First-principles data

At the r2SCAN level, Au4In intermetallic (C2/m) shows a volume of 18.2 Å³ per atom.
According to r2SCAN, CeB12H12 (P31c) has a volume of 9.7 Å³ per atom.
At the r2SCAN level, the zinc beryllium sulfide ZnBeS2 (P3m1) shows a volume of 17.0 Å³ per atom.
At the r2SCAN level, Hf6Sn2B (P-62m) shows a volume of 19.9 Å³ per atom.
According to r2SCAN+rVV10, C12H12Cl3NO2 (P-1) has a volume of 10.3 Å³ per atom.
According to r2SCAN, ordered YPt2Ge1.5Si0.5 (P-4m2) has a volume of 18.1 Å³ per atom.
According to r2SCAN+U, monoclinic Cu2O(SeO3) has a volume of 12.6 Å³ per atom.
At the r2SCAN+rVV10 level, ordered Cs0.75Rb0.25Br (Cmmm) shows a volume of 45.4 Å³ per atom.
According to r2SCAN, Mg4Ga5Sn intermetallic (P4/mmm) has a volume of 19.5 Å³ per atom.
At the r2SCAN level, Sc3MnIr4 (P4/mmm) shows a volume of 16.0 Å³ per atom.
At the r2SCAN+rVV10 level, the lanthanum ruthenium palladium bromide La6Ru2PdBr3 (C2/m) shows a volume of 29.3 Å³ per atom.
At the r2SCAN level, the nickel aluminum boride Ni8AlB2 (C2/m) shows a volume of 9.9 Å³ per atom.
At the r2SCAN level, PdAg4Au5 intermetallic (P-1) shows a volume of 17.1 Å³ per atom.
At the r2SCAN level, Ca2Ni3Zn intermetallic (P6_3/mmc) shows a volume of 16.0 Å³ per atom.
At the r2SCAN+rVV10 level, the potassium lithium actinium antimonide KLi2AcSb2 (P-3m1) shows a volume of 29.9 Å³ per atom.
According to r2SCAN, ZrVFe intermetallic (Imma) has a volume of 15.8 Å³ per atom.
According to r2SCAN, YNi2Te3 (P21/m) has a volume of 24.9 Å³ per atom.
At the r2SCAN level, Hg2V2O7 (Pnma) shows a volume of 12.8 Å³ per atom. Experiment gives it a volume of 12.73 Å³/atom (diffraction).
At the r2SCAN level, Ti5RhGa2 intermetallic (I4/mmm) shows a volume of 15.6 Å³ per atom.
According to r2SCAN+rVV10, the barium palladium bromide BaPdBr5 (C2/c) has a volume of 29.1 Å³ per atom.
At the r2SCAN level, the tungsten iridium phosphide WIrP (Pnma) shows a volume of 13.9 Å³ per atom.
At the r2SCAN level, Cu3Zn intermetallic (I4/mmm) shows a volume of 11.9 Å³ per atom.
At the r2SCAN level, Mg2PtZn intermetallic (I-4m2) shows a volume of 15.9 Å³ per atom.
According to r2SCAN, Y2Fe3Ir intermetallic (P6_3/mmc) has a volume of 17.2 Å³ per atom.
At the r2SCAN level, NbCuAl intermetallic (I4mm) shows a volume of 14.7 Å³ per atom.
According to r2SCAN+rVV10, the cesium cerium dysprosium sulfide Cs3Ce2DyS6 (C2/m) has a volume of 30.5 Å³ per atom.
According to r2SCAN+rVV10, K2AuAsI6 (R3) has a volume of 38.5 Å³ per atom.
At the r2SCAN level, Zr2Ru5GeB2 (P4/mbm) shows a volume of 13.3 Å³ per atom.
According to r2SCAN, Rb2N2F (C2/m) has a volume of 21.9 Å³ per atom.
According to r2SCAN, Rb6Si10O23 (Amm2) has a volume of 16.0 Å³ per atom. In experiments on Rb6Si10O23 (Amm2), the volume is 15.73 Å³/atom (diffraction).
At the r2SCAN level, VCrP (P-62m) shows a volume of 11.8 Å³ per atom.
According to r2SCAN, YMnAl11 intermetallic (C2/m) has a volume of 16.6 Å³ per atom.